Formula & Symmetry & Case & Theory & Result & lab value \\
\hline
hcp Hf & P63/mmc & under 4 GPa & CHGNet 0.3.0 (machine-learned potential) & average volume per atom 21.5 Å³ per atom & Hf (P63/mmc) at ambient pressure: volume = 22.35 Å³/atom (diffraction) \\
Hf2 N2 Ta1 W1 & P4mm & - & PET-OMat-S (machine-learned potential) & bulk modulus 195 GPa & - \\